Crystal & Space group & Case & Theory & Volume [Å³ per atom] & expt. \\
\hline
SnTe & P63/mmc & - & PET-MAD-S 1.6 (machine-learned potential) & 33 & SnTe (Fm-3m): volume 31.45 Å³/atom (diffraction) \\
NaInAs & C2/m & - & DFT-PBEsol & 27 & - \\
ordered Ba$_{0.5}$Sr$_{0.5}$Pb$_{2}$ & P2/m & (1,1) superlattice & DFT-PBEsol & 35 & - \\
GaAgSeS & Pmm2 & (1,1) superlattice & DFT (LDA) & 22 & - \\
rutile-type ruthenium dioxide & - & - & DFT (r2SCAN) & 10 & volume 10.46 Å³/atom (diffraction) \\
ordered Mo$_{0.5}$W$_{0.5}$O$_{3}$ & P3 & (1,1) superlattice & r²SCAN-L & 12 & - \\
AuAgO$_{2}$ & P2/m & (1,1) superlattice & MACE-MPA-0+D3(BJ) (machine-learned potential) & 14 & - \\
In$_{2}$BPBi$_{2}$ & I$\bar{4}$m2 & - & PET-OMAD-S (machine-learned potential) & 27 & - \\
BaSb$_{2}$ & P2$_{1}$/m & - & PET-OMat-S (machine-learned potential) & 36 & - \\
Cu$_{3}$Pd$_{2}$Ni$_{2}$Mn & P4mm & (1,1) superlattice & DFT-PBEsol & 12 & - \\
chalcopyrite MgSiAs2 & I-42d & - & DFT-PBEsol & 23 & - \\
ZnMoO4 & P2/c & - & DFT (r2SCAN) & 11 & ZnMoO4 (P-1): volume 14.27 Å³/atom (diffraction) \\
hcp tantalum & P6$_{3}$/mmc & - & vdW-DF3-opt1 & 18 & Ta (P-421m): volume 18.44 Å³/atom (295 K, diffraction) \\
indium nitride & F$\bar{4}$3m & - & SevenNet-0 (machine-learned potential) & 16 & InN (P63mc): volume 15.39 Å³/atom (diffraction) \\
Cr$_{8}$NbTaHf$_{2}$ & P$\bar{4}$m2 & (1,1) superlattice & DFT-PBEsol & 14 & - \\
TiZrGe & P4/nmm & - & DFT-PBEsol & 18 & - \\
GaAlTi$_{4}$O$_{2}$ & P$\bar{3}$m1 & (2,2) superlattice & r²SCAN+D3(BJ) & 13 & - \\
FeNi4 & I4/m & - & DFT-PBEsol & 11 & - \\
Cd$_{2}$Ag$_{2}$RbCsSe$_{4}$ & P$\bar{4}$m2 & (2,2) superlattice & DFT-PBEsol & 27 & - \\
Mo2RhCo & I4/mmm & - & DFT (r2SCAN) & 14 & - \\
Pd$_{3}$Ni$_{3}$V$_{2}$ & Pmmm & (1,1) superlattice & PET-OMat-S (machine-learned potential) & 13 & - \\
rock-salt cadmium telluride & - & - & DFT (LDA) & 26 & CdTe (F-43m): volume 34.01 Å³/atom (diffraction) \\
ZnGePSb & Cc & - & hybrid DFT (HSE06) & 24 & - \\
ZnMnZr$_{2}$ & P4/mmm & - & DFT (r2SCAN) & 17 & - \\